| formula | space group | case | method | remark | result | lab value |
|---|---|---|---|---|---|---|
| AlIrY | Pnma, orthorhombic | - | the Boltzmann equation for a metal (r2SCAN, scaled by Ziman's formula, with PBEsol's spin-orbit correction) | - | r2SCAN Ziman electron-phonon resistivity at 77 K, SOC-corrected where applicable 10.70 micro-ohm cm | - |
| CsIn₃O₅ | Pnma, orthorhombic | - | DFT (r2SCAN) | - | calculated smallest direct band-gap energy Eg,dir 2.26 eV | - |
| Ba₄KO₅ | Immm, orthorhombic | - | r2SCAN+rVV10 | the magnetic order is undecided | largest atomic magnetic moment 0.23 μB; spontaneous magnetization 0.06 T; spin polarization ratio at the Fermi energy (absolute value) 97 %; magnetic energy difference ΔE = E_other − EFM (lowest-energy other order) 0.0 meV per magnetic atom | - |
| InSiTe₃ | R3̄, rhombohedral | - | r2SCAN+rVV10 | - | calculated Eg 1.01 eV | - |
| Hf₂OZr | Cc, monoclinic | - | r2SCAN, with independent particles | - | extinction coefficient k of the film at 193 nm 1.82; n (film, λ = 193 nm) 1.63; thickness needed to block 193 nm light to OD 3 59 nm | - |
| As₂P₆Sr₅ | C2/m, monoclinic | temperature: 600, bands: hse06, carriers: holes, doping: 19 | derived from AMSET without the carriers' screening of phonons (r2SCAN's bands fitted to HSE06's, with spin-orbit coupling), and from the phonons' Boltzmann equation (r2SCAN+rVV10) | - | peak p-type ZT at 600 K with the lattice thermal conductivity scaled from 300 K 0.173 | - |
| Mg2ZnTe3 | Cmc21 | (110) surface | DFT (r2SCAN) | - | ionisation energy 5.99 eV | - |
| LiNbO3-type O₃SnZn | - | temperature: 300, bands: hse06, carriers: electrons, doping: 19 | r2SCAN's bands fitted to HSE06's (without spin-orbit coupling) | - | Eg (HSE06) of the input bands 3.13 eV | - |
| Ba₂Ge₂MgO₇ | P4̄2₁m, tetragonal | - | hybrid DFT (HSE06) | - | formation energy from the elements -2.47 eV atom⁻¹ | - |
| stannite-type CdCu₂SiTe₄ | - | - | r2SCAN+rVV10 | - | κL along a at 300 K (BTE, r2SCAN) 5.43 W/m·K; lattice thermal conductivity along the b axis at 300 K (BTE, r2SCAN) 5.43 W/m·K; κph ∥ c (300 K, BTE, r2SCAN) 4.25 W/m·K; MFP below which phonons contribute 50% of κ_lat at 300 K (r²SCAN, BTE) 116.9 nm; isotopically pure average lattice thermal conductivity at 300 K (r2SCAN, BTE) 5.11 W/m·K; Γ_4ph/Γ_total of heat-carrying phonons at 300 K (r2SCAN, BTE) 17.5 % | - |
| BNi₆Si₂ | P6̄2m, hexagonal | - | DFT-PBEsol | - | volume 10.0 Å^3/atom | volume = 10.38 Å³/atom (diffraction) |
| Mo₄Nb₅Ti₂ | C2/m, monoclinic | - | DFT (r2SCAN) | - | hyperbolic bandwidth 0.00 eV; chroma in the L*a*b* color space 3; L* 81.7; CIELAB red–green component 0.00; color coordinate b* 3; minimum principal-axis plasma energy ħω_p,min 4.73 eV | - |
| CaDyScSe₄ | P2/m, monoclinic | - | r2SCAN, Reuss's bound at 300 K | - | Reuss bulk modulus KR at 300 K (r2SCAN) 46.0 GPa | - |
| jadeite (AlNaO₆Si₂) | C2/c, monoclinic | - | DFT (r2SCAN) | - | formation energy from the elements -3.01 eV atom⁻¹ | formation enthalpy = -3030.9 kJ/mol, or -3.1413 eV/atom (jadeite, 298 K) |
| Rh₄Si₂Zn | C2/m, monoclinic | (001) slab | DFT (r2SCAN) | - | work function φ 4.45 eV | - |
| quadruple perovskite Cu₃O₁₂Sn₄Sr | - | element: Cu | PBEsol+U+V (U and V by linear response) | - | PBEsol+U+V band gap 1.79 eV | - |